Calculated properties

| Compound | Symmetry | Case | experimental value | Functional | Remark | Result |
|---|---|---|---|---|---|---|
| WMoTe₄ | P6̄m2, no. 187 | - | - | PET-OMat-S+D3(BJ) (machine-learned potential) | - | shear modulus (Hill average) 33.80 GPa; Young's modulus (Hill average) 83.07 GPa; elastic constant C11 126.3 GPa; elastic constant C12 38.97 GPa; elastic constant C13 21.53 GPa; elastic constant C33 68.86 GPa |
| zinc-blende indium phosphide | F4̄3m, no. 216 | - | shear modulus 33 GPa, Young's modulus 86 GPa, C11 102.8 GPa (sphalerite), C12 56.1 GPa (zincblende, 300 K), C44 46 GPa (single crystal, 298 K) | PW91 | - | shear modulus (Hill average) 31.84 GPa; Young's modulus (Hill average) 81.36 GPa; elastic constant C11 88.69 GPa; elastic constant C12 47.10 GPa; elastic constant C44 42.36 GPa |
| LiLaGeP2 | Pmmm | - | - | SevenNet-0 (machine-learned potential) | - | shear modulus (Hill average) 14.41 GPa; Young's modulus (Hill average) 39.93 GPa |
| wurtzite aluminum nitride | P6₃mc, no. 186 | - | shear modulus 130 GPa, Young's modulus 320 GPa (ceramic, 170 W/m/K grade substrate), C11 410 GPa, C12 140 GPa (hexagonal, single crystal, extracted by fitting measured SAW data, surface acoustic wave velocities), C13 99 GPa (wurtzite, 298 K), C33 390 GPa (wurtzite, 300 K) | MACE-MPA-0 (machine-learned potential) | - | shear modulus (Hill average) 107.4 GPa; Young's modulus (Hill average) 267.6 GPa; elastic constant C11 360.6 GPa; elastic constant C12 132.9 GPa; elastic constant C13 90.26 GPa; elastic constant C33 262.0 GPa |
| wurtzite magnesium sulfide | P6₃mc, no. 186 | - | - | PET-OMat-S+D3(BJ) (machine-learned potential) | - | shear modulus (Hill average) 16.39 GPa; Young's modulus (Hill average) 45.06 GPa; Poisson's ratio (Hill average) 0.375; longitudinal speed of sound in a polycrystal 6.234 km/s; transverse speed of sound in a polycrystal 2.790 km/s; elastic Debye temperature 333.3 K |
| Cs2NaYCl6 | Fm-3m | - | - | vdW-DF2 | - | shear modulus (Hill average) 12.87 GPa; Young's modulus (Hill average) 32.72 GPa; elastic constant C11 45.60 GPa; elastic constant C12 12.93 GPa; elastic constant C44 10.97 GPa |
| Bi₂Sb₄Se₂Te₇ | Cm, no. 8 | - | - | PET-MAD-S 1.6+D3(BJ) (machine-learned potential) | - | shear modulus (Hill average) 16.10 GPa; Young's modulus (Hill average) 40.79 GPa |
| Al3PAsSb | P3m1 | - | - | PET-MAD-S 1.6 (machine-learned potential) | - | shear modulus (Hill average) 35.87 GPa; Young's modulus (Hill average) 90.77 GPa; elastic constant C11 114.5 GPa; elastic constant C12 40.09 GPa; elastic constant C13 34.16 GPa; elastic constant C33 134.5 GPa |
| fcc palladium | - | - | shear modulus 44 GPa (ultrasonic pulse-echo overlap), Young's modulus 115 GPa (fcc, 293 K, static), C11 234.1 GPa (fcc, 0 K), C12 177.1 GPa (single crystal, 293 K, ultrasonic), C44 71 GPa (single crystal), Poisson's ratio 0.39 (296 K, annealed) | SevenNet-l3i5 (machine-learned potential) | - | shear modulus (Hill average) 53.12 GPa; Young's modulus (Hill average) 144.0 GPa; elastic constant C11 204.0 GPa; elastic constant C12 147.3 GPa; elastic constant C44 80.80 GPa; Poisson's ratio (Hill average) 0.356 |
| YIn2GaO6 | P-6m2 | - | - | MACE-MPA-0 (machine-learned potential) | - | shear modulus (Hill average) 46.87 GPa; Young's modulus (Hill average) 127.0 GPa; elastic constant C11 219.8 GPa; elastic constant C12 153.3 GPa; elastic constant C13 91.22 GPa; elastic constant C33 214.2 GPa |
| rock-salt lead selenide | Fm3̄m, no. 225 | - | shear modulus 25.9 GPa (clausthalite), Young's modulus 64.3 GPa (polycrystal, PECS sintered, resonant ultrasound spectroscopy), C11 117.8 GPa (cubic, single crystal, 298 K), C12 19.8 GPa (rock salt, 195.8 K), C44 15.9 GPa (rock salt, 298 K) | r2SCAN+rVV10 | - | shear modulus (Hill average) 31.21 GPa; Young's modulus (Hill average) 79.00 GPa; elastic constant C11 142.7 GPa; elastic constant C12 12.93 GPa; elastic constant C44 18.19 GPa |
| V₃AlC₂ | P6₃/mmc, no. 194 | - | - | PET-OMat-S (machine-learned potential) | - | shear modulus (Hill average) 144.7 GPa; Young's modulus (Hill average) 344.8 GPa; elastic constant C11 358.8 GPa; elastic constant C12 73.95 GPa; elastic constant C13 112.9 GPa; elastic constant C33 364.6 GPa |
| rock-salt GaN | Fm-3m | - | GaN (P63mc): shear modulus 118 GPa, Young's modulus 294 GPa | MS2 | - | shear modulus (Hill average) 157.1 GPa; Young's modulus (Hill average) 388.6 GPa; elastic constant C11 394.1 GPa; elastic constant C12 172.7 GPa; elastic constant C44 198.5 GPa |
| Al6P5As | Pmm2 | - | - | PET-OMat-S (machine-learned potential) | - | shear modulus (Hill average) 45.82 GPa; Young's modulus (Hill average) 115.4 GPa |
| Au2HgSiTe4 | I-42m | - | - | GGA-PBEsol | - | shear modulus (Hill average) 15.74 GPa; Young's modulus (Hill average) 43.11 GPa; elastic constant C11 69.25 GPa; elastic constant C12 47.56 GPa; elastic constant C13 49.82 GPa; elastic constant C33 62.53 GPa |
| Li₂IrOsO₆ | R3, no. 146 | - | - | PET-OMat-S (machine-learned potential) | - | shear modulus (Hill average) 76.58 GPa; Young's modulus (Hill average) 197.3 GPa; elastic constant C11 260.3 GPa; elastic constant C12 71.80 GPa; elastic constant C13 126.4 GPa; elastic constant C33 230.4 GPa |
| BiNiO3 | R3c | - | - | MACE-MPA-0 (machine-learned potential) | doubtful: it relaxed to a cell whose proportions differ from the given one's by over 8% | shear modulus (Hill average) 62.51 GPa; Young's modulus (Hill average) 162.7 GPa; elastic constant C11 250.2 GPa; elastic constant C12 125.2 GPa; elastic constant C13 93.13 GPa; elastic constant C33 155.0 GPa |
| cubic strontium hafnate | - | - | SrHfO3 (Pnma): Young's modulus 219.8 GPa (polycrystal); SrHfO3 (orthorhombic perovskite, Pnma): shear modulus 87.9 GPa (ceramic, 298 K, 91% dense, ultrasonic pulse-echo) | GGA-PBE | - | shear modulus (Hill average) 99.97 GPa; Young's modulus (Hill average) 249.2 GPa; elastic constant C11 341.6 GPa; elastic constant C12 74.56 GPa; elastic constant C44 82.24 GPa |
| CSi₂N₄ | P2₁/m, no. 11 | - | - | PET-OMAD-S (machine-learned potential) | - | shear modulus (Hill average) 124.7 GPa; Young's modulus (Hill average) 322.6 GPa; Poisson's ratio (Hill average) 0.294; Vickers hardness (empirical estimate) 18.83 GPa; longitudinal speed of sound in a polycrystal 11.43 km/s; transverse speed of sound in a polycrystal 6.175 km/s |
| PdNi₃Ge₂Si₂ | Pm, no. 6 | - | - | SevenNet-l3i5 (machine-learned potential) | - | shear modulus (Hill average) 39.73 GPa; Young's modulus (Hill average) 109.2 GPa |
| L12 NbCo3 | Pm-3m | at 7.5 GPa | - | PET-OMAD-S (machine-learned potential) | - | shear modulus (Hill average) 148.4 GPa; Young's modulus (Hill average) 379.1 GPa; elastic constant C11 425.4 GPa; elastic constant C12 213.0 GPa; elastic constant C44 185.7 GPa; Poisson's ratio (Hill average) 0.277 |
| NbRuCo₂ | P4/mmm, no. 123 | - | - | PET-OMat-S (machine-learned potential) | - | shear modulus (Hill average) 114.4 GPa; Young's modulus (Hill average) 293.3 GPa; elastic constant C11 324.1 GPa; elastic constant C12 202.1 GPa; elastic constant C13 160.2 GPa; elastic constant C33 327.1 GPa |
| Au₃Ag | Pm3̄m, no. 221 | in the Au₃Zn lattice | - | PET-OMat-S (machine-learned potential) | - | shear modulus (Hill average) 22.21 GPa; Young's modulus (Hill average) 63.51 GPa; elastic constant C11 165.6 GPa; elastic constant C12 143.6 GPa; elastic constant C44 35.49 GPa; Poisson's ratio (Hill average) 0.430 |
| Ni₂TaSi | P4mm, no. 99 | - | - | PET-OMat-S (machine-learned potential) | - | shear modulus (Hill average) 36.63 GPa; Young's modulus (Hill average) 103.3 GPa; Poisson's ratio (Hill average) 0.410; longitudinal speed of sound in a polycrystal 4.774 km/s; transverse speed of sound in a polycrystal 1.863 km/s; elastic Debye temperature 268.5 K |